Experimentally, BAs (F-43m) has a volume of 13.63 Å³/atom (diffraction). DFT (PBE) predicts that zinc blende BAs has a volume per atom of 14.0 Å3/atom.
MACE-MPA-0 (machine-learned potential) predicts that SnSi2O6 in #5 has a volume per atom of 14.9 Å3/atom.
When SiC (P63mc) is measured, the band gap is 3.26 eV (4H, 300 K). HSE06@PBE predicts that 4H-SiC has a calculated Eg of 3.16 eV.
DFT (PBE) predicts that a (11-20) slab of GaAlSb2 in #156 (thickness t = 11.0 Å) has a CBM depth below vacuum of 3.87 eV.
DFT-LDA predicts that a sheet of α-GeSe in Pnma (1 layer) (remark: doubtful: it includes the strain energy of another functional's geometry) has a ΔEf of -0.10 eV/atom.
r2SCAN meta-GGA gives a (1 0 0) slab of Hf2Al3 in #43 (thickness t = 7.1 Å) a vacuum work function of 3.96 eV.
DFT (PBEsol) gives a (0 1 0) slab of Ge2BiSbTe5 in #8 (thickness t = 9.2 Å) a vacuum work function of 4.56 eV.
DFT (PBE) gives a substitutional Hf impurity at the vanadium site in LuVS4 in #141 (substitution level 1/6) a calculated largest gap near EF of 0.720 eV and a calculated occupied-unoccupied gap of 0.000 eV.
r2SCAN+rVV10 gives Ba2ScGaO4F2 in #139 a ΘD (elastic) of 507.1 K.
DFT (PBE) predicts that Ag in Fm-3m (remark: doubtful) has a density of electronic states g(E) within roughly 0.4 eV on either side of the Fermi level of 0.273 states/eV per atom.
r2SCAN meta-GGA predicts that Ti2VN3 in I4/mmm has a ΔEf of -1.72 eV/atom.
PET-OMat-S (machine-learned potential) predicts that PtNiGeSi in #4 (remark: without LO-TO splitting) has a highest-frequency Γ mode without LO–TO splitting of 356 cm^-1.
DFT-LDA predicts that the (11-20) surface of ZrVC2 in R-3m (7.8 Å film) has a calculated Eg of 0.00 eV.
DFT (PBEsol) predicts that the (001) surface of NaBiO2 in C2/c (7.2 Å film) (remark: doubtful: it includes the strain energy of another functional's geometry) has an E_surf of 0.46 J/m².
PBE+D3(BJ) predicts that SnGeSi6O16 in #69 (remark: doubtful: it includes the strain energy of another functional's geometry) has a mixing energy relative to GeSi3O8 and SnSi3O8 in the Pmmm structure of -1.983 meV/atom.
Experimentally, Ag2O (Pn-3m) has a formation enthalpy of -30.56 kJ/mol (298 K). vdW-DF-C09 predicts that cuprite-type Ag2O (remark: doubtful: it includes the strain energy of another functional's geometry) has a ΔEf of -0.06 eV/atom.